When half-Heusler TiCoSn is calculated with BEEF-vdW, the formation enthalpy is -0.25 eV per atom. We ran vdW-DF2 on Na1 O3 Os1 (Pnma) and found that its theoretical Eg (direct) is 0.29 eV. When it is measured, the band gap is 0.1 eV (extrapolated to 0 K, by optical conductivity). When full-Heusler Ni2TiSn is calculated with revPBE+D3, the formation enthalpy is -0.51 eV per atom. In experiments on it, the formation enthalpy is -187 kJ/mol (298 K, direct reaction calorimetry). We ran DFT (r2SCAN) on Hg3 S4 Tl2 (C2/c) and found that its formation enthalpy is -0.31 eV per atom. We ran revPBE on rutile-type NiF2 and found that its isotropic modulus of rigidity is 39.4 GPa, its effective isotropic Young modulus Y is 104 GPa, its polycrystalline Poisson's ratio ν is 0.316, its elastic constant C11 is 118 GPa, its elastic constant C12 is 79.7 GPa and its elastic constant C13 is 71.0 GPa. Experimentally, it has a shear modulus of 45.2 GPa (single crystal, Voigt-Reuss-Hill average of measured single-crystal constants), a Poisson's ratio of 0.331 (rutile, 300 K, Hill average from single-crystal elastic constants, ultrasonic pulse), a C11 of 145 GPa (300 K, ultrasonic pulse superposition), a C12 of 110.4 GPa (300 K, ultrasonic pulse superposition) and a C13 of 90.9 GPa (300 K, ultrasonic pulse superposition). We ran rev-vdW-DF2 on Bi2O2Se (I4/mmm) and found that its formation enthalpy is -1.07 eV per atom. Experiment gives it a formation enthalpy of -438 kJ/mol (give or take 0.035, at 298 K, from decomposition pressures). When β-LiGaO2 is calculated with vdW-DF3-opt2, the theoretical Eg (direct) is 3.23 eV. In the lab, it shows a band gap of 5.6 eV (powder, optical band gap). We ran PBE+D3 on I1 K1 (Fm-3m) and found that its ε(0) is 5.1. In the lab, I1 K1 (Fm-3m) shows a static permittivity of 4.94 (at 1 MHz). When rhombohedral Sb is calculated with DFT (r2SCAN), the elastic constant C33 is 31.6 GPa, the elastic constant C44 is 30.1 GPa and the elastic constant C66 is 35.6 GPa. When it is measured, the C33 is 42.7 GPa (single crystal, 293 K, ultrasonic), the C44 is 39.3 GPa (single crystal, 295 K) and the C66 is 34.2 GPa (single crystal, ultrasonic pulse echo). When Cs1 I3 Sn1 (Pnma) is calculated with r2SCAN+D3 (remark: it relaxed far from the starting structure), the formation enthalpy is -1.06 eV per atom. When Hg2 Pt1 (P4/mmm) is calculated with DFT (r2SCAN), the formation enthalpy is -0.11 eV per atom. In experiments on Hg2 Pt1 (P4/mmm), the formation enthalpy is -0.0795 eV/atom. When Mo1 O5 V1 (P4/n) is calculated with DFT-PBEsol, the μ_spin(V) is 0.43 μB. In experiments on it, the ordered moment is 0.41 μB (for V, 2 K, neutron powder diffraction). When hexagonal TiB2 is calculated with DFT-PBEsol, the isotropic modulus of rigidity is 269 GPa, the effective isotropic Young modulus Y is 604 GPa, the polycrystalline Poisson's ratio ν is 0.122, the elastic constant C11 is 676 GPa, the elastic constant C12 is 72.4 GPa and the elastic constant C13 is 113 GPa. Experiment gives it a shear modulus of 259 GPa (polycrystal, dynamic resonance), a Young's modulus of 560 GPa (298 K), a Poisson's ratio of 0.11 (298 K), a C11 of 690 GPa (single crystal), a C12 of 48 GPa (single crystal, dynamic resonance) and a C13 of 99 GPa (hexagonal). We ran BEEF-vdW on Fe1 Nd1 O3 (Pnma) (remark: in its own antiferromagnetic order; 4f moments left out) and found that its magnetic moment per atom is 0.00 μB/atom. When Ru2 Si2 U1 (I4/mmm) is calculated with BLYP, the V/N is 17.4 Å³/atom. Experimentally, Ru2 Si2 U1 (I4/mmm) has a volume of 16.40 Å³/atom (diffraction). We ran r2SCANh on schafarzikite (FeSb2O4) and found that its formation enthalpy is -1.45 eV per atom. We ran LAK on Gd1 N1 (Fm-3m) and found that its V/N is 15.9 Å³/atom. In experiments on it, the volume is 15.62 Å³/atom (diffraction). We ran QSGW on cubic GaP (r2SCAN-optimized structure) and found that its theoretical Eg (direct) is 3.10 eV. Experimentally, it has a smallest direct gap of 2.78 eV (298 K, at zone centre). We ran LAK on GdAg2 (I4/mmm) and found that its formation enthalpy is -0.13 eV per atom. We ran DFT-PBEsol on Ag3PO4 (P-43n) and found that its lattice parameter along the a axis is 5.976 angstrom. In the lab, it shows a = 6.004 Å (cubic, X-ray diffraction). When Ag2 K1 P1 S4 (I-42m) is calculated with vdW-DF-cx, the V/N is 21.9 Å³/atom. As measured, it has a volume of 22.56 Å³/atom (diffraction). We ran DFT-PBE on SbAs (R3m) and found that its lattice parameter along the a axis is 4.109 angstrom and its lattice parameter c is 10.972 angstrom. In experiments on it, a = 4.066, c = 10.889 Å (single crystal, 295 K, single-crystal X-ray diffraction). We ran DFT (r2SCAN) on L10 TiRh and found that its lattice parameter along the a axis is 2.943 angstrom and its lattice parameter c is 3.402 angstrom. Measurements on it find a = 4.173 Å (CuAu type). When orthorhombic GdFeO3 is calculated with revPBE, the maximum Gamma-point phonon wavenumber with the LO-TO correction is 534 cm^-1.